Crystal  Symmetry  System  Theory  Remark  Result  experiment
K2CdO2  I4/mmm  -  MACE-MPA-0 (machine-learned potential)  -  cell volume per atom 23 Å^3/atom  K2CdO2 (Pbcn): volume 19.20 Å³/atom (diffraction)
Cd₅HgS₄Se₂  No. 5  -  PET-OMat-S+D3(BJ) (machine-learned potential)  -  bulk modulus 29 GPa  -
ScYInGa  P4mm  -  DFT-PBEsol  -  ρ(300 K) 36 μΩ-cm  -
L12 Ni3Co  Pm-3m  -  MEAM (force field)  -  lowest zone-centre optic mode frequency (negative when imaginary) 223.3 1/cm  -
Cu₃AuSn₄Sb₄  No. 215  -  DFT-HSE06  -  cell volume per atom 24 Å^3/atom  -
Ta₂Nb₂W₄B₃C  No. 8  -  DFT-r2SCAN  -  average distance d_avg from C to the 6 nearest atoms 2.162 Å; average distance d_avg from B to the 6 nearest atoms 2.202 Å  -
Ga4SiO8  C2/m  +1.5% biaxial strain in the (001) plane  DFT-r2SCAN  -  cell volume per atom 11 Å^3/atom  -
Mg₃Cu₃In  No. 166  -  DFT-PBEsol  -  lowest zone-centre optic mode frequency (negative when imaginary) 27.93 1/cm; phonon resistivity ρ_ph perpendicular to c at T = 300 K 7.004 μΩ-cm; ρ_c (phonon-limited, 300 K) 10.87 μΩ-cm; total EPC strength λ 0.375; electronic mean free path at T = 300 K 12.57 nm  -
MgY₂ScO  No. 123  -  DFT-HSE06  -  calculated electronic band gap 0.0 eV  -
Mo₂AuC  No. 194  fixed Nb₂AuC cell  DFT-HSE06  -  near-Fermi-level density of states (DOS, window half-width ≈ 0.2 eV) 0.518 states/eV per atom  -
CdPb₄S₂Se₃  No. 44  fixed CdHg₄S₂Se₃ cell  DFT-HSE06  -  calculated lowest direct band-gap energy E_dir 0.352 eV  -
Ag₂Cu  No. 129  -  EAM (force field)  without LO-TO splitting  highest-frequency Γ mode without LO–TO splitting 214 1/cm  -